| Crystal | Space group | Functional | Net magnetic moment [μB per atom] | measured |
|---|---|---|---|---|
| CoRe₂O₈ | P3̄m1 | LDA | 0.27 | saturation moment per atom 0.1818 μB (powder, 2 K, VSM M-H curve to 9 T) |